Calculated properties

Task: estimate the BLYP result for Tl2BrI (P4/mmm).
Answer: bulk elastic modulus 14 GPa

Q: What does MACE-MPA-0 (machine-learned potential) give for ordered MgS0.6Se0.4 (R3m)?
A: The formation energy per atom is -1.34 eV per atom.

Q: What does SevenNet-l3i5 (machine-learned potential) give for Zr2HfCN2 (P3m1) (remark: without LO-TO splitting)?
A: The highest phonon wavenumber at q = 0 (without LO–TO splitting) is 571 cm⁻¹.

Q: What does r²SCAN give for Zn6GaAl3O12 (Cm) (+2% biaxial strain in the (001) plane)?
A: The lattice parameter a is 28.30 Å, the length of lattice vector b is 3.192 Å, the lattice parameter c is 5.303 Å, the volumetric mass density is 5.111 g/cc, the average nearest-neighbor distance is 1.928 Å and the minimum first-shell distance around Al is 1.758 Å.

Task: estimate the PBE0@PBE result for a two-dimensional (2D) nanosheet of SnPtS2Se2 (uniaxial strain of +0.5% in the sheet plane, transverse to the shortest primitive vector) (remark: doubtful).
Answer: CBM depth below vacuum 4.04 eV

Q: What does B3LYP give for α-cristobalite-like carbon dioxide (P41212)?
A: The calculated band gap is 9.19 eV.

Q: What does r²SCAN give for IrWO5 (Amm2)?
A: The V/N is 13.2 Å3/atom.

Task: estimate the PBE+D3(BJ) result for ScNbP2Cl2 (Pm).
Answer: formation energy per atom -1.09 eV per atom

Task: estimate the PBEsol result for BaCaW2S6 (P4/mmm) (remark: doubtful).
Answer: DOS near E_F (about ±0.2 eV) 0.324 states/eV per atom

Task: estimate the PBE+D3(BJ) result for WMoS4 (R3m).
Answer: formation energy per atom -0.98 eV per atom

Task: estimate the PBEsol result for yttrium niobate (YNbO4) (P-4m2).
Answer: volumetric mass density 6.046 g/cc, average nearest-neighbor distance 2.087 Å, lattice parameter a 3.554 Å, lattice parameter c 5.346 Å and average nearest-neighbor distance at the 4-coordinate Y site 2.163 Å
In the lab, YNbO4 (C2/c) shows a density of 5.52 g/cm³.

Q: What does HSE06 give for magnesium oxide (MgO) (F-43m)?
A: The calculated band gap is 5.22 eV.
When MgO (Fm-3m) is measured, the band gap is 7.8 eV (direct).

Q: What does HSE03 give for a sheet of Mo2SeS3 (-0.8% biaxial strain in its plane) (remark: doubtful)?
A: The valence band maximum below the vacuum level is 5.80 eV.

Q: What does SCAN give for scandium oxide (Sc2O3) (R3m)?
A: The V/N is 12.3 Å3/atom.
In experiments on Sc2O3 (Ia-3), the volume is 11.92 Å³/atom (diffraction).

Task: estimate the PBE result for ReMn2Cu3Al6 (C2/m) (uniaxial strain ∥ [001]: +1.5%).
Answer: first-shell Mn bond distance (max.) 3.330 Å and strain averaged over the two transverse directions -0.453 %

Q: What does LDA give for MnCo (Pm-3m)?
A: The bulk elastic modulus is 247 GPa.

Task: estimate the HSE06+D3(BJ) result for GeSn2N4 (Pm) (at 6 gigapascals).
Answer: calculated E_g (direct) 1.890 eV

Task: estimate the rVV10 result for MgSiS3 (Cm) (at 1.5 gigapascals).
Answer: lattice parameter a 13.79 Å, length of lattice vector b 3.407 Å, lattice parameter c 8.902 Å, volumetric mass density 2.370 g/cc, average nearest-neighbor distance 2.257 Å and average first-shell bond length around the S site 2.300 Å

Task: estimate the SevenNet-l3i5 (machine-learned potential) result for NaTl-type LiIn (remark: without LO-TO splitting).
Answer: highest phonon wavenumber at q = 0 (without LO–TO splitting) 217 cm⁻¹

Q: What does PBEsol give for strontium hafnate (SrHfO3) (Amm2) (remark: doubtful)?
A: The conduction-band effective mass is 0.45 m0.

Task: estimate the GFN1-xTB (tight binding) result for Si2CGe (R3m) (-0.75% uniaxial strain along [11-20]).
Answer: V/N 16.5 Å3/atom

Q: What does PBEsol give for TiTaGe2 (Cmmm)?
A: The V/N is 16.0 Å3/atom.

Task: estimate the PBE result for antifluorite potassium telluride.
Answer: V/N 46.6 Å3/atom
As measured, it has a volume of 45.15 Å³/atom (diffraction).

Task: estimate the PET-OMat-S (machine-learned potential) result for silver carbonate (Ag2CO3) (P-1).
Answer: V/N 14.6 Å3/atom
In experiments on Ag2CO3 (P21/m), the volume is 12.57 Å³/atom (diffraction).